When a 2D sheet of O₂Pt (+0.8% in-plane biaxial strain) is calculated with PW91 (remark: without LO-TO splitting), the ω_max(Γ) is 559 cm^-1.

We ran HSE06@PBE on skippenite (Bi2Se2Te) (space group R-3m) and found that its calculated bandgap energy is 0.99 eV. When Bi2Se2Te (alloy, R-3m) is measured, the band gap is 0.25 eV (ARPES at 10-80 K).

When cubic NiO₂ (space group Fd3̄m, No. 227) is calculated with PBE, the atomic volume is 10.6 Å3/atom.

We ran GFN1-xTB (tight binding) on GaAlP2 (space group P3m1) (-0.8% uniaxial strain along [0001]) and found that its strain energy per atom is 0.591 meV atom⁻¹ and its uniaxial stress (+ tensile, − compressive) is -1.077 GPa.

When tetragonal HfO₆Pb₂Sn (space group P4/mmm, No. 123) is calculated with SevenNet-l3i5 (machine-learned potential), the softest optical mode frequency at q = 0 (negative if unstable) is -101.5 cm^-1.

When rhombohedral ordered ZnS₀.₅Se₀.₅ (space group R3m, No. 160) is calculated with PBE+D3, the atomic volume is 21.5 Å3/atom.

We ran PBE+D4 on cubic N₄Si₃ (remark: doubtful: it includes the strain energy of another functional's geometry) and found that its energy relative to the P31c phase is 46.79 meV atom⁻¹.

We ran GFN1-xTB (tight binding) on trigonal ordered In₀.₅Ga₀.₅P₀.₅As₀.₅ (space group P3m1, No. 156) (at 3 gigapascals) and found that its atomic volume is 23.4 Å3/atom.

When cubic Cl₆K₂RbSc (space group Fm3̄m, No. 225) is calculated with r2SCAN, the atomic volume is 33.6 Å3/atom.

We ran GFN1-xTB (tight binding) on 2H-WSe2 (space group P63/mmc) (-1.5% uniaxial strain along [0001]) and found that its strain energy per atom is 1.083 meV atom⁻¹ and its uniaxial stress (+ tensile, − compressive) is -1.268 GPa.

When orthorhombic Fe₂Ni₅Pt (space group Pmmm, No. 47) (under biaxial strain of -3.6% in the (100) plane) is calculated with EAM (force field), the atomic volume is 11.0 Å3/atom.

When rock-salt ClCs is calculated with PBEsol, the atomic volume is 40.9 Å3/atom. In the lab, it shows a volume of 43.24 Å³/atom (diffraction).

We ran PET-OMat-S (machine-learned potential) on a sheet of MgGeI4 (on the lattice of CdGeI4) (remark: without LO-TO splitting) and found that its ω_max(Γ) is 223 cm^-1.

We ran WC on rhombohedral Cd₂FN (space group R3̄m, No. 166) (+1.5% uniaxial deformation along [0001]) and found that its DOS near E_F (about ±0.2 eV) is 0.171 states/eV per atom and its ⟨v_F⟩ is 2.326 10⁵ m/s.

When orthorhombic CdHg₂Te₃ (space group Imm2, No. 44) (using the Hg₂ZnTe₃ cell parameters) is calculated with PBE, the average distance from each atom to its closest neighbor is 2.809 angstrom and the Cd-site bond length averaged over the 4 nearest neighbours is 2.805 angstrom.

We ran PBE on tetragonal NiPt (space group I4₁/amd, No. 141) and found that its magnetization M is 0.54 μB per atom. Experimentally, NiPt (disordered, Fm-3m) has a saturation moment per atom of 0.25 μB (disordered, vibrating sample magnetometer).

When RbKMg2F6 (space group P4/mmm) is calculated with SevenNet-l3i5 (machine-learned potential), the compression modulus is 65 GPa.

When Ca2ZrTiO6 (space group P4mm) is calculated with PBEsol, the softest optical mode frequency at q = 0 (negative if unstable) is 92.92 cm^-1, the average ε_∞ is 4.633, the mean long-wavelength refractive index is 2.152 and the n_e − n_o is -0.089.

We ran HSE06 on trigonal ordered Zr₀.₅Ti₀.₅S₂ (space group P3̄m1, No. 164) ((0001) biaxial strain, ε_∥ = +2.4%, ε_⊥ = 0) (remark: doubtful: the step to a band edge, which was taken from another method's bands, may not hold here) and found that its calculated bandgap energy is 0.92 eV.

When trigonal Mg₂O₄Si (space group P3̄m1, No. 164) (under biaxial strain of -1.5% in the (101̄0) plane) is calculated with PBEsol, the softest optical mode frequency at q = 0 (negative if unstable) is 146.3 cm^-1.

When orthorhombic ordered W₀.₅Mo₀.₅ (space group Cmmm, No. 65) is calculated with revTPSS, the DOS near E_F (about ±0.4 eV) is 0.559 states/eV per atom.

When cubic O₃SnSr (space group Pm3̄m, No. 221) (at 5 gigapascals) is calculated with PBE, the volumetric mass density is 6.298 g/cm^3, the average distance from each atom to its closest neighbor is 2.200 angstrom and the Sn-site bond length averaged over the 6 nearest neighbours is 2.031 angstrom. As measured, O3SnSr (orthorhombic, Pnma) at ambient pressure has a density of 6.56 g/cm³ (powder, X-ray density).

We ran PBEsol on trigonal ordered Sn₀.₂₅Ge₀.₆₂₅Si₀.₁₂₅ (space group P3m1, No. 156) and found that its heat of formation is 0.07 eV/atom.

When trigonal H₄Mg₃O₅ (space group P3̄m1, No. 164) (+2% uniaxial deformation along [11̄00]) is calculated with rev-vdW-DF2, the conduction-band effective mass is 0.43 m0.